PET-OMAD-S (machine-learned potential) run on YAgSeS (space group Cm, #8) finished: E_f = -1.28 eV atom⁻¹
r2SCAN run on Au2Cu2InSn (space group I4mm, #107) finished: average DOS within approximately ±0.2 eV of the Fermi level = 0.278 states/eV per atom
PBEsol run on MgCd4Se5 (space group I-4, #82) finished: m_e* = 0.09 m_e
PBEsol run on RbLi5Bi2 (space group P3m1, #156) finished: E_f = -0.49 eV atom⁻¹
mBEEF run on TaTi3C2N2 (space group I4/mmm, #139) finished: volume = 10.0 Å3/atom
r2SCAN run on Ta3Sb (space group Pm-3m, #221) finished: free-carrier plasma energy averaged over all directions = 2.344 eV, orientation-averaged ρλ product = 47.74 10⁻¹⁶ Ω m²
TM run on TiAuZn (space group P-3m1), on the lattice of TiRhZn finished: average DOS within approximately ±0.2 eV of the Fermi level = 0.516 states/eV per atom
LDA run on ZrWS4 (space group P2/m, #10) finished: average DOS within approximately ±0.2 eV of the Fermi level = 0.533 states/eV per atom
M05 run on BaBi2S4 (space group R-3m, #166) finished: calculated energy gap = 2.77 eV
BEEF-vdW run on MnAlSi (space group I4mm, #107) finished: E_f = -0.41 eV atom⁻¹
r²SCAN+rVV10 run on MoW3O12 (space group P4) (remark: doubtful: the cell and its end members may not have kept one structure) finished: energy of mixing ΔE_mix (reference states: WO3 and MoO3, both in space group P4/ncc) = 2.859 meV atom⁻¹
r2SCAN run on Cd3SeTe2 (space group Imm2, #44) finished: lowest zone-center optical phonon frequency (negative if imaginary) = 36.20 cm^-1, direction-averaged lattice contribution to the thermal conductivity at 300 K = 4.879 W m-1 K-1, average lattice thermal conductivity of the isotopically pure crystal at 300 K = 4.937 W m-1 K-1
PBEsol run on LiO (dilithium peroxide) (space group P4_2/mnm, #136), at p = 6 GPa finished: volume = 8.6 Å3/atom; vs expt.: LiO (P63/mmc) at ambient pressure: volume = 8.37 Å³/atom (diffraction)
SevenNet-0 (machine-learned potential) run on Zr2CuPdAl2 (space group C2/m, #12) finished: bulk modulus B_0 = 125 GPa
r2SCAN run on Ti2Ag2Cu2InAl (space group P-4m2) finished: average DOS within approximately ±0.2 eV of the Fermi level = 0.485 states/eV per atom
PET-OMAD-S+D3(BJ) (machine-learned potential) run on K2NaSbS2Se2 (space group Fmm2, #42) finished: isotropic shear modulus μ (Hill approximation) = 12.26 GPa, VRH Young's modulus = 31.41 GPa, highest Gamma-point phonon wavenumber of the calculated cell = 352.6 cm^-1, isotropic Poisson ratio (VRH) = 0.281, aggregate compressional wave velocity V_P = 3.325 km/s, isotropic aggregate V_S = 1.835 km/s